Computed values

| compound | space group | system | functional | remark | result | measured |
|---|---|---|---|---|---|---|
| FeCo4Ni8 | C2/m | - | MEAM (force field) | - | volume 11 A^3/atom | - |
| In3Te4 | R-3m | -1.5% uniaxial strain along [0001] | r²SCAN+D3(BJ) | - | N(E) within ~0.2 eV of E_F 0.196 states/eV per atom; strain energy per atom 0.724 meV per atom; uniaxial stress σ (positive in tension) -0.505 GPa | - |
| Fe3Al | Fm-3m | -2% biaxial strain in the (111) plane | WC | - | N(E) within ~0.2 eV of E_F 0.834 states/eV per atom; mean magnitude of the group velocity on the Fermi surface 2.512 10⁵ m/s; near-E_F spin polarization -37.60 %; largest atomic spin magnetic moment 2.281 μB | unstrained Fe3Al (D03, Fm-3m): ordered moment = 1.46 μB (for Fe, Fe1 site) |
| Cd6TeS5 | P31m | - | PBE0 | - | calculated band gap E_g 2.6 eV | - |
| TiIrO4 | Cmmm | - | SevenNet-l3i5 (machine-learned potential) | - | E − E(I41md ordering) -2.741 meV per atom | - |
| C18H15IF3NO | P1 | - | HSE06+D3(BJ) | doubtful | hole conductivity effective mass (directional harmonic mean) 3.095 m₀ | - |
| alpha-TeO2 | - | +2% strain applied along the [001] axis | r²SCAN | - | calculated smallest direct gap 3.486 eV | unstrained TeO2 (alpha-TeO2 (paratellurite), P41212): smallest direct gap = 3.79 eV (powder, diffuse reflectance spectroscopy) |
| Li9NO3 | Pm-3m | - | r²SCAN | - | calculated smallest direct gap 3.682 eV | - |
| tetragonal YC2 | I4/mmm | +1.8% shear strain between [100] and [001] | HSE | - | N(E) within ~0.2 eV of E_F 0.217 states/eV per atom; mean magnitude of the group velocity on the Fermi surface 10.65 10⁵ m/s; strain energy per atom 0.268 meV per atom; shear stress 0.349 GPa | - |
| ZnTe | P-3m1 | - | rev-vdW-DF2 | - | volume 29 A^3/atom | ZnTe (F-43m): volume = 28.08 Å³/atom (diffraction) |
| C6H8O4 | P1 | at p = 4 GPa | rVV10 | doubtful | effective mass of electrons 2.43 m₀ | - |
| WAl2 | P6422 | - | GGA-PBEsol | - | calculated band gap E_g 0.0 eV | - |